First-principles data

Calculations on fluorite-type SiO₂ with DFT (PBEsol) (remark: without LO-TO splitting) yield a highest phonon wavenumber at q = 0 (without LO–TO splitting) of 608 cm-1. In the lab, SiO2 (P42/mnm) shows a highest zone-centre phonon of 966.2 cm⁻¹ (Raman).
With DFT (r2SCAN), we obtain for 21H-SiC (space group P3m1) (-1.5% (0001) biaxial strain) (remark: without LO-TO splitting) a highest phonon wavenumber at q = 0 (without LO–TO splitting) of 989 cm-1. In experiments on unstrained SiC (3-layer polytype, F-43m), the highest zone-centre phonon is 795 cm⁻¹ (Raman).
Calculations on orthorhombic Cu₂MgCa₂ (space group Immm) with hybrid DFT (HSE06) (remark: without LO-TO splitting) yield a highest phonon wavenumber at q = 0 (without LO–TO splitting) of 210 cm-1.
Calculations on cubic GaNi₄Mn₄Nb₄Si₃ (space group P4̄3m) with MACE-MPA-0 (machine-learned potential) (remark: without LO-TO splitting) yield a highest phonon wavenumber at q = 0 (without LO–TO splitting) of 292 cm-1.
With PET-OMat-S (machine-learned potential), we obtain for tetragonal Lu₄SiSe₃ (space group I4/mmm) (remark: without LO-TO splitting) a highest phonon wavenumber at q = 0 (without LO–TO splitting) of 335 cm-1.
With PET-OMat-S (machine-learned potential), we obtain for monoclinic PdHf₂Si₂ (space group C2/m) (remark: without LO-TO splitting) a highest phonon wavenumber at q = 0 (without LO–TO splitting) of 439 cm-1.
Calculations on Hf3Ru4Zn (space group R-3m) with DFT (r2SCAN) (remark: without LO-TO splitting) yield a highest phonon wavenumber at q = 0 (without LO–TO splitting) of 205 cm-1.
Calculations on tetragonal WAu₂S₄ (space group I4̄2m) with DFT-LDA (remark: without LO-TO splitting) yield a highest phonon wavenumber at q = 0 (without LO–TO splitting) of 439 cm-1.
With rVV10, we obtain for C6H8N2O2 (space group P21/c) (remark: without LO-TO splitting) a highest phonon wavenumber at q = 0 (without LO–TO splitting) of 3104 cm-1.
Calculations on monoclinic Sr₂Ba₂SiGeS₈ (space group Pm) with PET-OMAD-S+D3(BJ) (machine-learned potential) (remark: without LO-TO splitting) yield a highest phonon wavenumber at q = 0 (without LO–TO splitting) of 535 cm-1.
Calculations on cubic ZnPtCoTi (space group F4̄3m) with DFT (PBEsol) (remark: not the ground state; without LO-TO splitting) yield a highest phonon wavenumber at q = 0 (without LO–TO splitting) of 245 cm-1.
Calculations on monoclinic CdAg₂SiSe₃Te (space group Cm) with MACE-MPA-0 (machine-learned potential) (remark: without LO-TO splitting) yield a highest phonon wavenumber at q = 0 (without LO–TO splitting) of 350 cm-1.
With DFT (r2SCAN), we obtain for monoclinic NiPdFeV (space group P2/m) (remark: doubtful; without LO-TO splitting) a highest phonon wavenumber at q = 0 (without LO–TO splitting) of 274 cm-1.
With DFT (PBEsol), we obtain for monoclinic Cu₃PSSe₃ (space group Cm) (remark: without LO-TO splitting) a highest phonon wavenumber at q = 0 (without LO–TO splitting) of 402 cm-1.
With DFT (r2SCAN), we obtain for tetragonal ZnLi₃Ir₈Ge₄ (space group I4/mmm) (remark: without LO-TO splitting) a highest phonon wavenumber at q = 0 (without LO–TO splitting) of 475 cm-1.
With MACE-MPA-0 (machine-learned potential), we obtain for Ba4PtOI2 (space group P2/m) (remark: without LO-TO splitting) a highest phonon wavenumber at q = 0 (without LO–TO splitting) of 171 cm-1.